Computed values

Calculations on a neutral Zr vacancy in ZrTa2C3 in Pmmn (24-atom cell) with DFT (PBE) yield a mean radial shift ⟨Δr⟩ of the defect's first neighbours (negative if inward) of 0.056 Å and a maximum atomic displacement in the host lattice of 0.132 Å.

Calculations on a (100)-oriented surface of orthorhombic TiNiSi (slab thickness = 12.3 Å) with PET-OMat-S (machine-learned potential) yield a surface energy σ of 2.51 J/m².

Calculations on the (110) surface of δ′-Ti2N in I41/amd (7.3 Å film) with vdW-DF-cx yield a work function Φ of 3.45 eV.

Calculations on a (100)-oriented surface of tetragonal AgTe2Se in I4/mmm (slab thickness = 8.8 Å) with DFT (PBE) yield a surface energy σ of 0.21 J/m².

With DFT (PBE), we obtain for the (110) surface of BeCoNiGe in F-43m (5.8 Å film) a density of states within about 0.2 eV of the Fermi energy of 0.535 states/eV per atom and a max. atomic spin moment ms of 0.000 μB.

Calculations on B2 CoAl in Pm-3m with DFT (PBE) (remark: doubtful: it includes the strain energy of another functional's geometry) yield a ΔHf of -0.58 eV atom⁻¹. In experiments on it, the formation enthalpy is -113 kJ/mol.

With DFT (PBEsol), we obtain for Ga-site Cd in GaN (1 of 18 replaced) (remark: doubtful: the moment doesn't fit the electron count, so bands are partly filled on this k-mesh) a M_tot per cell of 0.772 μB and a max. atomic spin moment ms of 0.106 μB.

Calculations on monoclinic In3P2As in Cm with LAK yield a harmonic average of the effective mass of holes over crystal directions of 0.228 m_e.

Calculations on a two-dimensional crystal of rhombohedral GeCrTe3 in R-3 (layer count 2) with r²SCAN+D3(BJ) yield an IP of 5.17 eV.

With BLYP, we obtain for a (001)-oriented surface of rock-salt ScBi in Fm-3m (slab thickness = 11.9 Å) a work function Φ of 3.66 eV.

Calculations on a (10-10)-oriented surface of hexagonal ZrSiC2 in P63mc (slab thickness = 8.5 Å) with DFT (PBEsol) yield an average nearest-neighbor distance of 1.922 Å, a film thickness (nucleus to nucleus) of 8.299 Å and a smallest interatomic separation of 1.803 Å.

With r²SCAN+D3(BJ), we obtain for a two-dimensional crystal of monoclinic In5GaSe6 in Cm (layer count 2) (remark: doubtful) an IP of 5.95 eV.

With r²SCAN+rVV10, we obtain for a two-dimensional crystal of monoclinic HfPtS4 in P2/m (layer count 3) (remark: doubtful: the cells may differ in a second way, such as a distortion that only some of them made, so their differences needn't come from the stated change) an IP of 6.30 eV.

With DFT (PBEsol), we obtain for a (100)-oriented surface of orthorhombic RuSe2 in Pnnm (slab thickness = 4.9 Å) a work function Φ of 4.90 eV.

With MACE-MPA-0 (machine-learned potential), we obtain for S substituting for Br in PbFBr in P4/nmm (1 in 8) a substitution energy E_sub of 1.96 eV.

With MACE-MPA-0 (machine-learned potential), we obtain for a neutral Fe vacancy in marcasite-type FeSe2 in Pnnm (24-atom cell, Se-rich) a formation energy of 0.20 eV.

Calculations on a (010)-oriented surface of orthorhombic Ta2CSe in Imm2 (slab thickness = 8.1 Å) with r2SCAN meta-GGA yield a density of states within about 0.2 eV of the Fermi energy of 0.521 states/eV per atom.

With DFT (PBE), we obtain for a (100)-oriented surface of orthorhombic HfZrSi4 in Pmma (slab thickness = 5.5 Å) an average nearest-neighbor distance of 2.545 Å, a film thickness (nucleus to nucleus) of 3.885 Å and a smallest interatomic separation of 2.376 Å.

Calculations on orthorhombic NaLiO8Cl2 in Amm2 with DFT (PBE) yield a length of lattice vector a of 6.983 Å, a lattice constant b of 6.811 Å, a unit-cell edge length c of 6.920 Å, a ρ_calc of 2.309 g/cm^3, an average nearest-neighbor distance of 1.595 Å and a smallest interatomic separation of 1.452 Å.

With HSE06+D3(BJ), we obtain for a (001)-oriented surface of LiF (slab thickness = 5.9 Å) an electron affinity χ of 0.87 eV. In experiments on LiF (Fm-3m), the electron affinity is 1 eV (nanostructure, 15 nm nanocrystalline film on Si(001), not epitaxial, (e).

Calculations on a neutral Be-on-Mg antisite in MgBe2As2 in P-3m1 (45-atom cell) with DFT (PBEsol) yield a calculated maximum bandgap in the neighbourhood of the Fermi energy of 0.336 eV and a calculated energy gap between occupied and unoccupied states of 0.336 eV.

Calculations on a neutral Al vacancy (site 8 of 8) in rhombohedral Al8P3As5 in R3m (48-atom simulation cell, with respect to the elemental phases) with PBE+D3(BJ) (remark: doubtful: it includes the strain energy of another functional's geometry) yield a formation energy of 3.91 eV.

Calculations on tetragonal TlS in I4/mcm with r2SCAN meta-GGA yield a cell volume per atom of 26.8 Å3/atom. In the lab, it shows a volume of 25.76 Å³/atom (diffraction).

Calculations on a (010)-oriented surface of orthorhombic Hf2TiN3 in Immm (slab thickness = 6.7 Å) with r²SCAN+rVV10 yield a density of states within about 0.2 eV of the Fermi energy of 0.350 states/eV per atom.

With DFT (PBEsol), we obtain for a (100)-oriented surface of β-Ga2O3 (slab thickness = 11.9 Å) an IP of 7.07 eV.

With revPBE+D3, we obtain for a two-dimensional crystal of InGaSeTe (remark: doubtful) an IP of 4.81 eV.

With HSE06@PBE, we obtain for a (11-20)-oriented surface of rhombohedral MgCdTe2 in R3m (slab thickness = 11.4 Å) an IP of 5.95 eV.

Calculations on a two-dimensional crystal of monoclinic Hf2TiS6 in C2/m (1L) with r2SCAN meta-GGA yield an electron affinity χ of 5.62 eV.

Calculations on neutral Sb on the Fe site in rhombohedral SbFeO3 in R3m (30-atom simulation cell, with respect to the elemental phases) with DFT (PBE) (remark: doubtful) yield a formation energy of 0.96 eV.

Calculations on a (010)-oriented surface of orthorhombic W3Ag2 in Fmmm (slab thickness = 6.7 Å) with DFT (PBEsol) yield a density of states within about 0.2 eV of the Fermi energy of 0.614 states/eV per atom.

With vdW-DF-cx, we obtain for a two-dimensional crystal of orthorhombic BaZrTe6 in Amm2 (1L) a density of states within about 0.2 eV of the Fermi energy of 0.385 states/eV per atom.

With r2SCAN meta-GGA, we obtain for a (100)-oriented surface of tetragonal Ru3Ga in I4/mmm (slab thickness = 5.6 Å) a work function Φ of 4.81 eV.